Computed values

formula & space group & case & method & remark & result & observed \\
\hline
KHBr2 & I4/mcm, no. 140 & - & r2SCAN+D3(BJ) & - & softest optical mode frequency at q = 0 (negative if unstable) 38.60 cm^-1; mean clamped-ion dielectric constant 2.846; orientationally averaged refractive index in the long-wavelength limit 1.687; linear birefringence (e-ray index minus o-ray index) -0.184 & - \\
Sn4MgS5 & R-3m, no. 166 & constrained to the Pb4MgS5 lattice & HISS & doubtful & theoretical Eg (direct) 0.499 eV & - \\
In2NBi & P4/nmm, no. 129 & - & HSE & - & cell volume per atom 21.6 Å^3/atom & - \\
Sc2Sn2O7 & C2/m & - & GGA-PBEsol & - & enthalpy of formation -2.44 eV/atom & - \\
chalcopyrite AgAlSe2 & I-42d & - & PBEsol+D3(BJ) & - & cell volume per atom 23.4 Å^3/atom & volume 23.83 Å³/atom (diffraction) \\
Sr2Mn2OTe2F2 & I4/mmm, no. 139 & -1.5% axial strain in the [110] direction & LDA+U & - & magnetic moment 0.00 μB per atom & - \\
BeZn4Se5 & I-4m2, no. 119 & - & r²SCAN & - & softest optical mode frequency at q = 0 (negative if unstable) 56.59 cm^-1; average κL at room temperature 13.29 W/mK; basal-plane (⊥ c) lattice thermal conductivity at room temperature 14.92 W/mK; directionally averaged lattice thermal conductivity at room temperature without isotope scattering 13.98 W/mK & - \\
V2MoFe & Fm-3m, no. 225 & - & HSE & - & enthalpy of formation 0.14 eV/atom & - \\
ScZrTi2P2 & I4mm & - & TM & - & cell volume per atom 16.3 Å^3/atom & - \\
MgPb2S3 & Immm, no. 71 & - & GGA-PBEsol & - & bulk modulus K 63 GPa & - \\
ordered PdIn0.5Ga0.5 & Cmmm, no. 65 & - & HSE & - & density of electronic states g(E) within roughly 0.4 eV on either side of the Fermi level 0.274 states/eV per atom; Γ-point frequency of the computational cell's topmost phonon branch 185.4 cm^-1 & - \\
CaPtCu2 & R3m & on the lattice of CaNiCu2 & PET-OMat-S (machine-learned potential) & without LO-TO splitting & top zone-centre optical mode 274 cm^-1 & - \\